MnFeCo$_{2}$ [P4mm], +1% [100] uniaxial strain by DFT (LDA) (remark: doubtful) → calculated band gap 0.00 eV
BaGa$_{2}$As$_{2}$ [P2$_{1}$/c], -3% (010) biaxial strain by HSE06@PBE → calculated band gap 1.65 eV
Na$_{2}$HgO$_{2}$ [I4/mmm] by HSE06@PBE → calculated band gap 3.19 eV
2H-WSe$_{2}$, -1.5% (0001) biaxial strain by PBE+D3(BJ) → calculated band gap 0.89 eV [observed: unstrained WSe2 (2H, P63/mmc): band gap = 1.3 eV (time-resolved ARPES)]
Ag$_{3}$CuNi$_{2}$Sn$_{2}$ [Pm], +2% [001] uniaxial strain by DFT-PBEsol → calculated band gap 0.00 eV
PbCaTi2O6 [P4/mmm], at 8 GPa by DFT-PBE → calculated band gap 1.94 eV
AlSb [F-43m], +2% (111) biaxial strain by GW (G0W0@PBE) → calculated band gap 1.36 eV [observed: unstrained AlSb (zincblende, F-43m): band gap = 1.62 eV]
TaNb$_{3}$C$_{2}$N$_{2}$ [Pmm2], -1.5% (100) biaxial strain by DFT-PBEsol → calculated band gap 0.00 eV
SnGe$_{2}$O$_{6}$ [C2], +1.2% (001) biaxial strain by HSE06@PBE → calculated band gap 4.45 eV
cubic SrF$_{2}$, -1.2% (110) biaxial strain by HSE06@PBE → calculated band gap 9.15 eV
GeSb2Se2Te2, sheet by RPBE → calculated band gap 0.33 eV
Mo$_{2}$S$_{3}$Se, 2D slab by DFT-r2SCAN → calculated band gap 1.83 eV
Li$_{2}$Ca$_{2}$Mg$_{2}$O$_{5}$ [P-3m1], cell parameters taken from Li$_{2}$Sr$_{2}$Mg$_{2}$O$_{5}$ by PBE+D3(BJ) → calculated band gap 3.83 eV
alpha-LiFeO2-type LiInO$_{2}$ by DFT-r2SCAN → calculated band gap 2.55 eV [observed: band gap = 4.0 eV (tetragonal, powder, UV-vis diffuse reflectance)]
GeSiO$_{4}$ [C222$_{1}$], shear strain of +2.4% between the [010] and [100] directions by HSE06@PBE → calculated band gap 5.94 eV
4H-ZnS, -0.8% (0001) biaxial strain by HSE06@PBE → calculated band gap 3.45 eV [observed: unstrained ZnS (4H, P63mc): band gap = 3.85 eV]
GaAl2BP4 [Cm] by DFT-r2SCAN → calculated band gap 0.94 eV
GaBP$_{2}$ [P-4m2], P = 5 GPa by SCAN → calculated band gap 0.55 eV
β-quartz SiO$_{2}$ by HSE06@PBE → calculated band gap 7.36 eV [observed: SiO2 (hexagonal, P3121): band gap = 8.9 eV (direct)]
orthorhombic SrH$_{2}$ by HSE06@PBE → calculated band gap 4.20 eV
Ge$_{3}$SeTe$_{2}$ [C2/m] by HSEsol → calculated band gap 0.51 eV
CsRbGe$_{2}$Cl$_{6}$ [Pm], +1.6% [100] uniaxial strain by DFT-PBE → calculated band gap 3.83 eV
SnSiO$_{4}$ [F-43m] by DFT-PBE → calculated band gap 2.81 eV
RuWTi$_{2}$O$_{8}$ [Cm] by DFT-PBE (remark: doubtful: the gap is so narrow that the bands may be crossed or inverted) → calculated band gap 0.11 eV